formula; space group; case; experimental value; functional; remark; result
Cd₂Zn₂SeTe₃(112̄0) surface; R3m; 11.1 Å thick film; -; PBE0; -; calculated energy gap 2.72 eV
CuZr₂(001) surface; I4/mmm; 11.0 Å thick film; -; DFT (r2SCAN); -; average DOS within approximately ±0.2 eV of the Fermi level 1.668 states/eV per atom
wurtzite AlAs; P63mc; -; AlAs (F-43m): shear modulus = 42.4 GPa, Young's modulus = 116 GPa; DFT (PBE); -; "polycrystalline shear modulus in the Voigt-Reuss-Hill approximation 38.43 GPa; E_VRH 96.87 GPa; elastic stiffness c11 123.8 GPa; elastic stiffness c12 45.29 GPa; elastic stiffness c13 31.89 GPa; elastic stiffness c33 140.9 GPa"
YTaO₄; P2₁; neutral Y vacancy (V_{Y}), 24-atom host supercell, chemical potentials taken from the elemental phases; -; DFT (PBE); -; defect formation energy 12.19 eV
CuPt-ordered In₀.₅Ga₀.₅P; R3m; Pb at the Ga position (Pb_{Ga}), biaxially strained by +1.5% in the (0001) plane ({111} in cubic notation), 14.3% replaced by lead; -; DFT (PBE); -; "cell length a 4.114 Å; c 20.01 Å; average bond length at the dopant site (4 nearest neighbors) 2.742 Å; volumetric strain based on volume per atom 1.128 %"
TiPtSi2; Pmn21; (100) surface, 6.0 Å film; -; DFT (PBEsol); -; electron work function 4.61 eV
corundum-type In₂O₃; -; -; volume = 12.61 Å³/atom (diffraction); DFT (PBEsol); -; volume 12.8 Å3/atom
SnHf₂SiO₈; P1̄; -; -; DFT (PBE); -; ΔHf -2.66 eV atom⁻¹
SiO₂; P2₁; -; -; DFT (PBEsol); -; minimum nearest-neighbour distance 1.610 Å
CsInTe₃(010) surface; P2₁/c; 13.3 Å thick film; -; DFT (LDA); doubtful: it includes the strain energy of another functional's geometry; E_surf 0.16 J/m2
ordered W₀.₅Mo₀.₅Se₂; P6̄m2; -; -; LDA+SOC; -; bulk modulus 54 GPa
ordered In₀.₂₅Al₀.₇₅(0001) surface; P6₃/mmc; 12.8 Å thick film; -; DFT (r2SCAN); -; electron work function 4.04 eV
Li2ZnGe; F-43m; (110) surface, 6.5 Å film; -; DFT (PBEsol); -; electron work function 3.96 eV
La₄Au₂CuAgAl₁₂; I4mm; -; -; DFT (PBEsol); -; "density 5.945 g/cm3; avg. NN distance rNN 2.629 Å; cell length a 6.124 Å; c 21.52 Å; mean bond length at the Ag site for 5-fold coordination 2.560 Å; mean bond length at the Cu site for 5-fold coordination 2.435 Å"
TiMoN₂(112̄0) surface; P6̄m2; 4.3 Å thick film; -; DFT (PBE); -; average DOS within approximately ±0.2 eV of the Fermi level 0.723 states/eV per atom
GaAs; -; neutral antisite As on the Ga sublattice (As_{Ga}), 32-atom simulation cell, As-rich chemical potentials; -; RPBE; doubtful: it includes the strain energy of another functional's geometry; defect formation energy 1.67 eV
hexagonal diamond Si; P63/mmc; (11-20) surface, 15.3 Å film, hydrogen-capped; -; DFT (PBEsol); -; ionization potential (IP) 4.48 eV
VNbC₂; R3̄m; -; -; PET-OMat-S (machine-learned potential); -; ΔHf -0.45 eV atom⁻¹
Au₃In₂Ga₄(0001) surface; P3̄m1; 10.8 Å thick film; -; DFT (PBEsol); -; E_surf 0.67 J/m2
CuPt-ordered In₀.₅Ga₀.₅Sb; -; -; -; SevenNet-l3i5 (machine-learned potential); -; "elastic stiffness c44 12.58 GPa; VRH Poisson's ratio 0.303; vL (polycrystal) 3.106 km/s; polycrystalline transverse sound velocity 1.650 km/s; Debye temperature from elastic constants 170.6 K"
WSn₂; P6₂22; -; -; DFT (r2SCAN); -; volume 19.4 Å3/atom
MgIr₂Si; Fm3̄m; neutral antisite Ir on the Mg sublattice (Ir_{Mg}), 32-atom supercell; -; DFT (r2SCAN); -; "mean outward displacement of first-shell atoms from the defect site 0.021 Å; largest displacement of a host atom 0.021 Å"
YNi2; Fd-3m; Co substituting for Ni, 1 in 16; -; DFT (PBE); -; "cell length a 7.182 Å; average bond length at the dopant site (6 nearest neighbors) 2.527 Å; volumetric strain based on volume per atom -0.250 %"
Ti₃Sn₂Sb₂(110) surface; C2/m; 8.0 Å thick film; -; DFT (PBEsol); -; average DOS within approximately ±0.2 eV of the Fermi level 0.944 states/eV per atom
GeS₂O₆; P2₁/c; -; -; HSE06@PBE; -; calculated energy gap 4.85 eV
A-type Y₂O₃; P3̄m1; N at the O position (N_{O}) (6-fold site), 16.7% N doping; -; LAK; -; "total magnetization of the cell 1 μ_B; maximum site-projected spin moment 0.567 μ_B"
Nb₄PBr(110) surface; P4mm; 4.8 Å thick film; -; DFT (PBE); -; "avg. NN distance rNN 2.582 Å; slab thickness d between the centres of the outermost atoms 3.686 Å; minimum nearest-neighbour distance 2.510 Å"
Cu₂GaInO₄; P3̄m1; neutral antisite Ga on the Cu sublattice (Ga_{Cu}), 32-atom supercell; -; HSE03; -; "calculated widest DOS gap near the Fermi level EF 0.795 eV; calculated energy separation between the highest filled and lowest empty states 0.795 eV"
GeSi₂C₃; P3m1; neutral C vacancy (V_{C}) (next to 1 Ge and 3 Si), 24-atom supercell; -; DFT (PBE); -; calculated energy separation between the highest filled and lowest empty states 0.151 eV
Fe₃PtNi₈; Pmmm; Co at the Ni position (Co_{Ni}) (site 1 of 5), 12.5% Co doping; -; LDA (VWN); -; "average DOS within approximately ±0.4 eV of the Fermi level 0.915 states/eV per atom; spin polarization near EF -47.98 %; total magnetization of the cell 14.43 μ_B; maximum site-projected spin moment 2.813 μ_B"
Bi₄Sb₂Te₃S₆; -; nanosheet; -; DFT (r2SCAN); -; CBM depth below vacuum 4.75 eV
CoAl; C2/m; -; CoAl (Pm-3m): band gap = 0 eV (metallic, no gap); DFT (LDA); -; calculated energy gap 0.00 eV